First-principles data

Q: What does PBE give for cubic Cu2 Zn1 Zr3 in Fd-3m (under 6 GPa pressure)?
A: The N(E) within ~0.4 eV of EF is 0.957 states/eV per atom.

Task: estimate the r²SCAN+D3(BJ)-ATM result for rutile SnO2 in P4_2/mnm.
Answer: elastic stiffness constant C33 442.4 GPa, elastic stiffness constant C44 100.4 GPa, Poisson's ratio (Voigt–Reuss–Hill average) 0.298, longitudinal wave velocity of the polycrystalline aggregate 7.027 km/s, polycrystalline transverse sound velocity 3.770 km/s and Debye temperature ΘD from the average sound velocity 547.1 K
Measurements on it find a C33 of 449.6 GPa (cassiterite (rutile structure), 298 K), a C44 of 103.1 GPa (cassiterite (rutile structure), 298 K), a Poisson's ratio of 0.291 (polycrystal, 293 K), a longitudinal speed of sound of 7.05 km/s, a transverse speed of sound of 3.84 km/s (rutile) and a Debye temperature of 555 K (single crystal, from elastic constants, from ultrasonic elastic constants).

Q: What does PET-OMat-S (machine-learned potential) give for CsLa2CAs in P4mm?
A: The atomic volume is 39.5 A^3/atom.

Task: estimate the PBEsol result for CuPt-ordered Ga2PAs in R3m.
Answer: density 4.773 g/cm³ and mean nearest-neighbor separation 2.379 Å

Task: estimate the PET-OMAD-S (machine-learned potential) result for KBiHf2O6 in Amm2 (at 8 GPa).
Answer: atomic volume 13.3 A^3/atom

Task: estimate the LDA result for rhombohedral Mg1 Te2 Zn1 in R3m.
Answer: formation enthalpy -0.59 eV atom⁻¹

Q: What does GW (G₀W₀@PBE) give for tetragonal Hg1 Mg1 S2 in P-4m2 ((001) biaxial strain, ε∥ = -3.6%, ε⊥ = 0)?
A: The calculated smallest valence-to-conduction band gap at the same k-point is 2.199 eV.

Q: What does PET-OMat-S (machine-learned potential) give for monoclinic Cr1 Mo1 N4 W2 in Cm (+1.5% equibiaxial strain in (100))?
A: The atomic volume is 9.9 A^3/atom.